Computed values

- In5Ga3Te4Se4 [Cm, #8], neutral Ga on the In site (site 1 of 5), 48-atom cell, from the pure elements: PET-OMat-S+D3(BJ) (machine-learned potential) formation energy 0.13 eV
- NbMoSe4 [C2/m, #12], atomically thin sheet, 2 layers: rVV10 density of states within about 0.2 eV of the Fermi level 0.657 states/eV per atom
- Y8Zn2In [C2/m]: BEEF-vdW density of states within about 0.4 eV of the Fermi level 0.973 states/eV per atom
- TaAs2(101) [I4/mmm, #139], 9.5 Å film: r2SCAN+SOC work function 4.92 eV
- TaIr5(100) [Cmmm, #65], 5.8 Å film: r2SCAN meta-GGA work function 5.10 eV
- Ti4O5 [I4/m, #87]: r2SCAN meta-GGA lattice constant a 6.612 Å, lattice constant c 4.152 Å, density 4.967 g/cm³, mean distance to the nearest neighbour 2.039 Å, shortest distance between two atoms 2.006 Å [lab value: a = 6.594 Å (ordered tetragonal superstructure, long annealed at 700 and 400 C)]
- zircon-type SmCrO4: DFT (PBEsol) lattice constant a 7.274 Å, lattice constant c 6.297 Å, density 5.310 g/cm³, mean distance to the nearest neighbour 1.792 Å, mean distance from Cr to its 4 nearest neighbours 1.674 Å [lab value: a = 7.244, c = 6.347 Å (diffraction)]
- HfZr5C5 [P-1], neutral Zr vacancy (site 1 of 3), 33-atom cell: DFT (PBEsol) density of states within about 0.4 eV of the Fermi level 0.357 states/eV per atom
- MoCr(110) [Pm-3m, #221], 10.5 Å film: MS-PBEl density of states within about 0.2 eV of the Fermi level 0.822 states/eV per atom
- ZnAl [P4/nmm, #129], neutral interstitial O, 32-atom cell, Al-rich: r2SCAN meta-GGA (remark: doubtful) formation energy -3.66 eV
- Ir7In [Fm-3m, #225], neutral In-site vacancy, 32-atom cell, In-rich: DFT-LDA (remark: doubtful) formation energy 1.47 eV
- Ge3Si7C2 [Cm], S substituting for C (next to 2 Ge and 2 Si), 1 in 6: DFT (PBEsol) substitution energy -0.65 eV
- KFeAs(100) [P4/nmm, #129], 9.6 Å film: PBEsol+DMFT largest lasting moment of a d shell in the paramagnet 1.824 μB, largest instantaneous moment of a d shell 2.296 μB
- Y2Pd6Si [R-3m, #166]: DFT (PBEsol) volume 17.1 Å³ per atom
- Ti2TaMoS8 [Imm2, #44]: DFT-LDA (remark: doubtful: it includes the strain energy of another functional's geometry) formation energy -1.33 eV per atom
- CaCu2O2 [I41/amd, #141]: DFT (PBEsol) formation energy -1.39 eV per atom
- Ca6ZnAl [C2/m, #12], neutral Zn-site vacancy, 32-atom cell, from the pure elements: HSE06 hybrid DFT (remark: doubtful: it includes the strain energy of another functional's geometry) formation energy 0.86 eV
- Ti4Au4AlTl3 [P-43m, #215]: PET-OMat-S+D3(BJ) (machine-learned potential) volume 20.3 Å³ per atom
- NaNiO2(010) [P21/c, #14], 7.5 Å film: r2SCAN+rVV10 density of states within about 0.2 eV of the Fermi level 0.259 states/eV per atom, spin polarisation near the Fermi level 99.83 %, largest spin moment on one atom 1.498 μB
- Ta3Sn [P4/mmm, #123], neutral Sn on the Ta site (site 2 of 2), 32-atom cell, Ta-rich: PET-OMAD-S (machine-learned potential) formation energy 0.74 eV
- NbMnPd14 [P4/mmm]: r2SCAN meta-GGA density of states within about 0.4 eV of the Fermi level 0.918 states/eV per atom, spin polarisation near the Fermi level -5.56 %, largest spin moment on one atom 4.098 μB
- Pd3Ag [Pm-3m], (111) surface, 11.3 Å film: rMS-RPBEl work function 4.87 eV
- SrPb3S4 [Cmmm, #65], Cl-for-S substitution (next to 5 Pb and 1 Sr), 1 in 16: r2SCAN+rVV10 (remark: doubtful) substitution energy 0.06 eV
- HfRhPdSn(110) [F-43m, #216], 4.6 Å film: DFT-LDA density of states within about 0.2 eV of the Fermi level 0.754 states/eV per atom